First-principles data

compound  symmetry  system  experimental value  functional  atomic volume [Å³ per atom]
InAl₅P₄As₂  P3m1, no. 156  -  -  HSE06  22.1
AlInN2  Pmc21  -  -  PET-OMAD-S (machine-learned potential)  12.8
CdHgZn2Te2Se2  P2  -  -  PBE0  28.9
ZrZn5Ga  P4/mmm  -  -  r2SCAN  17.0
NiSi₂  Pnnm, no. 58  -  NiSi2 (Fm-3m): volume 13.17 Å³/atom (diffraction)  HSE06  13.3
W2MoSi6  Fmmm  -  -  PBEsol  13.3
Rb₂PtTe₂  Immm, no. 71  -  -  PBEsol  34.1
La₃CuAl₃Si₂  P-62m, no. 189  -  -  PBEsol  21.3
PtV₂Si₂  P4/mbm, no. 127  -  -  r2SCAN  13.4
Zn2STe  P3m1  +1% uniaxial strain along [11-20]  -  HSE06  24.5
C15 NbCr2  Fd-3m  +0.8% uniaxial strain along [001]  unstrained NbCr2 (Fd-3m): volume 14.13 Å³/atom (diffraction)  PBEsol  13.5
La₂LuY₃Bi₆  C2/m, no. 12  -  -  r2SCAN  33.1
antifluorite Ca₂Si  -  +3% uniaxial strain along [001]  -  r2SCAN  31.4
InMnGaF₆  P312, no. 149  +3% biaxial strain in the (0001) plane  -  PBEsol0  16.7
Mg₅ZnO₆  P-4m2, no. 115  -  -  r2SCAN  14.4
WCu  P4/mmm, no. 123  -  -  PET-OMat-S (machine-learned potential)  14.1
Mg3GaN  Pm-3m  -  -  PET-OMAD-S (machine-learned potential)  15.6
CdZn₂S₃  P3m1, no. 156  at 1.5 GPa  -  Stillinger-Weber (force field)  21.0
Ti₃WC₄  R-3m, no. 166  -  -  HSE12+SOC  10.0
In₂Al₃PAs₄  I-4m2, no. 119  at 8 GPa  -  PBEsol+D3(BJ)  21.6
Mg2Sb2Se3SI2  Cm  -  -  PBEsol  26.1
SrZnInCd₂  C2, no. 5  -  -  HSE06  25.7
K₂NaLuF₆  I4/m, no. 87  -  -  r2SCAN+SOC  15.9
half-Heusler YNiBi  F-43m, no. 216  at 2 GPa  -  LDA  20.6